Calculated properties

According to PBEsol, anatase hafnium(IV) oxide (remark: without LO-TO splitting) has an ω_max(Γ) of 659 cm-1. Experiment gives HfO2 (P21/c) a highest zone-centre phonon of 773 cm⁻¹ (Raman scattering).
At the PBE level, wurtzite ZnTe (P63mc) (-0.5% biaxial strain in the (0001) plane) shows a computed band-gap energy of 1.11 eV. When ZnTe (P63mc) is measured, the band gap is 2.3 eV (nanostructure, micro-photoluminescence of single nanowires at room temperature).
At the PBE level, Sb2Ga2P3As (Pm) shows a lowest optical-branch frequency at the BZ center (negative for an imaginary mode) of 46.24 cm-1.
At the MACE-MPA-0 (machine-learned potential) level, WCoCuAl (P4mm) (+2% uniaxial strain along [100]) shows an energy relative to the unstrained structure of 2.330 meV atom⁻¹ and a σ (uniaxial, tension positive) of 2.690 GPa.
At the PET-OMat-S+D3(BJ) (machine-learned potential) level, Ga3InTe2Se2 (P3m1) (+1% equibiaxial strain in (0001)) shows a volume of 28.7 Å3/atom.
At the r²SCAN level, SnCuAg2 (Pmn21) shows a mean density of states in a window of roughly ±0.2 eV centred on EF of 0.241 states/eV per atom.
According to PET-OMAD-S (machine-learned potential), MoNbAs2 (Pmm2) (+3% equibiaxial strain in (010)) has a volume of 17.0 Å3/atom.
According to PBE+D2, NiAs-type iron monosulfide (P63/mmc) (at the lattice parameters of FeSe) has a computed band-gap energy of 0.00 eV. When unstrained FeS (phase not stated) is measured, the band gap is 0.1 eV.
At the PBEsol level, carborundum (SiC) (P3m1) (+2% [0001] uniaxial strain) shows a volume of 10.5 Å3/atom. Measurements on unstrained SiC (R3m) find a volume of 10.36 Å³/atom (diffraction).
According to PBEsol, AgCo (R-3m) (alternating spin-up and spin-down (11-20) planes) has a volume of 13.6 Å3/atom.
According to PW91, a two-dimensional (2D) nanosheet of GeBi2Te4 (remark: doubtful) has a conduction band minimum below the vacuum level of 4.18 eV.
According to PBE+D3(BJ), ordered MoS1.5Te0.5 (Imm2) has a harmonic mean of the directional hole effective masses of 2.617 m_0.
At the PBE+U level, Li2SbNbO6 (R-3) shows a harmonic mean of the directional hole effective masses of 2.148 m_0.
At the PBEsol level, Pb3ZrHf2O9 (Pmm2) shows a lowest optical-branch frequency at the BZ center (negative for an imaginary mode) of -56.47 cm-1, a mean high-frequency relative permittivity of 6.140 and a directionally averaged long-wavelength refractive index of 2.478.
At the MACE-MPA-0 (machine-learned potential) level, Sn2Si (P3m1) shows a volume of 30.2 Å3/atom.
According to r²SCAN, Co (Fm-3m) has a C12 of 179.2 GPa, a C44 of 171.8 GPa, a maximum site-projected spin moment of 1.964 Bohr magnetons, a ν_VRH of 0.282, a vL (polycrystal) of 6.393 km/s and a polycrystalline transverse sound velocity of 3.524 km/s. Experiment gives Co (Fm-3m) a C12 of 160 GPa (298 K), a C44 of 92 GPa (298 K) and a Poisson's ratio of 0.337 (β (fcc), 298 K). Experiment gives Co (P63/mmc) a longitudinal speed of sound of 5.88 km/s (293 K) and a transverse speed of sound of 3000 m/s. Experiment gives Co (cubic close-packed (fcc), nanocrystalline, Fm-3m) an ordered moment of 1.8 μB (film, 21.6 nm, for Co, 300 K, SQUID magnetometry).
At the PET-OMat-S (machine-learned potential) level, AlBP2 (R3m) shows a polycrystalline shear modulus in the Voigt-Reuss-Hill approximation of 68.96 GPa, a Young's modulus E in the Hill approximation of 169.5 GPa, a C11 of 181.3 GPa, a C12 of 44.13 GPa, a C13 of 59.21 GPa and a C33 of 272.5 GPa.
At the PBEsol level, WV4TaC6 (P-6) (+1.6% equibiaxial strain in (0001)) shows a computed band-gap energy of 0.00 eV.
According to revPBE, SrY2CoO5 (Immm) (no spin) (remark: doubtful: it includes the strain energy of another functional's geometry) has a total energy with respect to the ferromagnetically initialised solution of 657.2 meV per Co atom.
At the PBEsol level, barium aluminum tantalate (Ba2AlTaO6) (P4/mmm) shows an E_f of -3.07 eV per atom.
According to PBE, ordered Sn0.125Si0.875C (Pm) (ε_biax = +1.5% in the (001) plane, all other strains zero) has a ⟨dNN⟩ of 1.917 Å, a shortest center-to-vertex distance in the Sn coordination polyhedron of 2.089 Å and a longest Sn bond length in the first coordination shell of 2.149 Å.
According to PBEsol, TaTiSi4 (Amm2) (+1% [010] uniaxial strain) has a volume of 14.3 Å3/atom.
According to MACE-MPA-0 (machine-learned potential), InP (I4/mcm) has a lowest optical-branch frequency at the BZ center (negative for an imaginary mode) of -139.5 cm-1.
At the PW91 level, Ge6STe5 (P1) (+0.5% biaxial strain in the (001) plane) shows a harmonic mean of the directional hole effective masses of 0.168 m_0.
According to PBE, RuCa2H6 (Fm-3m) has a volume of 10.4 Å3/atom.
According to PBEsol, sodium ferrate(VI) (Na2FeO4) (Cmcm) has a maximum site-projected spin moment of 1.256 Bohr magnetons.
At the HSE06@PBE level, AlInO3 (P63/mmc) (+2% equibiaxial strain in (10-10)) shows a computed band-gap energy of 3.58 eV.
At the r²SCAN level, PbCsBrCl2 perovskite (P4/mmm) (ε_biax = -3% in the (100) plane, all other strains zero) shows a harmonic mean of the directional hole effective masses of 0.164 m_0, an energy relative to the unstrained structure of 15.88 meV atom⁻¹ and a direction-averaged in-plane stress σip (positive for tension) of -2.280 GPa.
At the PBE+U level, Tl4NiGd (Cmcm) shows a length of lattice vector a of 4.616 Å, a cell parameter along the b axis of 17.41 Å and a c of 7.366 Å.
At the PET-MAD-S 1.6 (machine-learned potential) level, AgCaAs (P-62m) (-1.6% equibiaxial strain in (0001)) shows an energy relative to the unstrained structure of 4.491 meV atom⁻¹ and a direction-averaged in-plane stress σip (positive for tension) of -2.170 GPa.
According to LDA, GaInCu2O4 (P2/m) (-3% [100] uniaxial strain, lateral dimensions fixed) (remark: doubtful) has a harmonic mean of the directional hole effective masses of 1.024 m_0.
According to PBEsol, Al5InN3As3 (P3m1) has an E_f of -0.47 eV per atom.